Simulation summary

AlBSb2 in C2/m | DFT (LDA) | N(E) within ~0.2 eV of EF 0.131 states/eV per atom
Zr2SeTe3 in P3m1 | rev-vdW-DF2 (remark: doubtful) | N(E) within ~0.2 eV of EF 0.303 states/eV per atom
BiScO3 in P3m1, on the lattice of LuScO3 | DFT-PBE | incompressibility 224 GPa
tetragonal lead titanate in P4mm, uniaxially strained by +3.6% along [001] | DFT-PBEsol (remark: doubtful: it relaxed to a cell whose proportions differ from the given one's by over 8%) | computed Eg^dir 2.603 eV
TaSi2C3 in P3m1, biaxial ε∥ = -0.5%, (11-20) plane | MACE-MPA-0 (machine-learned potential) | energy difference ΔE with respect to the unstrained lattice 0.659 meV/atom | ⟨σ∥⟩ (tension positive) -1.766 GPa
Ti2Sb in I4/mmm | DFT-PBE | calculated density 6.331 g/cm³ | average nearest-neighbour interatomic distance 2.786 angstrom | lattice parameter a 3.920 angstrom | cell parameter along the c axis 14.85 angstrom | average distance from the Ti site to the atoms in its nearest-neighbour shell 2.811 angstrom
GeSi3 in P-4m2, +3% biaxial strain in the (100) plane, other dimensions held | MACE-MPA-0 (machine-learned potential) | energy difference ΔE with respect to the unstrained lattice 21.38 meV/atom | ⟨σ∥⟩ (tension positive) 5.082 GPa
Na4RuIrO6 in C2, uniaxially strained by +1% along [100] | DFT-PBEsol | longest Ir bond length in the first coordination shell 2.056 angstrom | mean strain normal to the load axis -0.289 %
HZO (HfZrO4) in R-3m | LDA+U | computed E_gap 3.34 eV
B2 RuAl in Pm-3m, at 6 GPa | DFT-r2SCAN | lattice parameter a 2.957 angstrom | calculated density 8.226 g/cm³ | average nearest-neighbour interatomic distance 2.561 angstrom | minimum first-shell distance around Ru 2.561 angstrom | longest Ru bond length in the first coordination shell 2.561 angstrom | volume change -2.515 %; vs measured: RuAl (Pm-3m) at ambient pressure: a = 2.992 Å (diffraction); RuAl (CsCl type (B2), Pm-3m) at ambient pressure: density 7.87 g/cm³ (theoretical density)
CSi3O8 in Cmmm | GW (G₀W₀@PBEsol) | computed Eg^dir 3.966 eV
Sn4SiGe3 in P3m1 | DFT-PBEsol | average volume per atom 28.1 Å³/atom
PdPtAsI, 2D sheet | DFT-PBE (remark: doubtful) | work function 4.75 eV
magnesium telluride (MgTe) in P63mc | DFT-PBEsol (remark: without LO-TO splitting) | highest-frequency Γ mode without LO–TO splitting 276 1/cm
SnGeS2Te2 in Pm, at 3 GPa | PBE+D3(BJ) | calculated density 6.223 g/cm³ | longest S bond length in the first coordination shell 2.579 angstrom | volume change -9.304 %
GeTe, sheet, -3% biaxial strain in its plane | HSE06@PBE | computed Eg^dir 0.510 eV
ZrW2TiSi4 in Pm, biaxially strained by +1.5% in the (001) plane, cell otherwise fixed | MACE-MPA-0 (machine-learned potential) (remark: doubtful: it relaxed to a cell whose proportions differ from the given one's by over 8%) | energy difference ΔE with respect to the unstrained lattice 7.222 meV/atom | ⟨σ∥⟩ (tension positive) 4.961 GPa
Cd2SSe in R3m, R3m order with 25% unlike pairs | Stillinger-Weber (force field) | average volume per atom 26.2 Å³/atom
hafnium monosilicide (HfSi) in P63/mmc, NiAs-type input structure | DFT-PBE | average volume per atom 20.1 Å³/atom; vs measured: HfSi (Pnma): volume 16.97 Å³/atom (diffraction)
FeCo2Pt2 in I4/mmm | DFT-PBEsol | magnetic moment per atom 1.40 Bohr magnetons per atom
1T-niobium diselenide in P-3m1, biaxial ε∥ = -3%, (0001) plane | GFN1-xTB (tight binding) | N(E) within ~0.2 eV of EF 1.144 states/eV per atom | average band velocity magnitude at EF 2.420 10⁵ m/s
Cu5FeO4 in Aea2 | PBE+U | average volume per atom 12.7 Å³/atom
Ru2Co2PdNi3 in Pmm2, at the lattice parameters of Fe2Co2PdNi3 | DFT-PBEsol | N(E) within ~0.2 eV of EF 1.574 states/eV per atom | spin polarization around the Fermi energy -11.54 % | largest atomic spin magnetic moment 1.178 μB
In2PAs in P-4m2, +1.5% uniaxial strain along [001] | GFN1-xTB (tight binding) (remark: without LO-TO splitting) | highest-frequency Γ mode without LO–TO splitting 325 1/cm
MoTe2, sheet, +3% biaxial strain in its plane | DFT-PBE | work function 4.64 eV
rock-salt nickel oxide, biaxial ε∥ = -3%, (110) plane | MACE-MPA-0 (machine-learned potential) | energy difference ΔE with respect to the unstrained lattice 20.81 meV/atom | ⟨σ∥⟩ (tension positive) -11.81 GPa
LiBSeTe in Pmm2 | DFT-PBEsol | average volume per atom 20.1 Å³/atom
SnSi5C6 in Cm, biaxial ε∥ = -1.2%, (001) plane | DFT-PBEsol | average volume per atom 11.0 Å³/atom
HfZrS2Se2 in P3m1 | r2SCAN+rVV10 | computed E_gap 0.74 eV
MgZn3O4 in Amm2, uniaxially strained by -2% along [010] | CHGNet 0.3.0 (machine-learned potential) | average volume per atom 12.8 Å³/atom
NaBaCeAsO6 in F-43m, -4.5% biaxial strain in the (001) plane | DFT-PBEsol | average volume per atom 12.6 Å³/atom
Si5GeN8 in Pm, +1% biaxial strain in the (001) plane | GFN1-xTB (tight binding) | hole effective mass mh* harmonically averaged over directions 1.837 m_e | energy difference ΔE with respect to the unstrained lattice 2.287 meV/atom | ⟨σ∥⟩ (tension positive) 3.144 GPa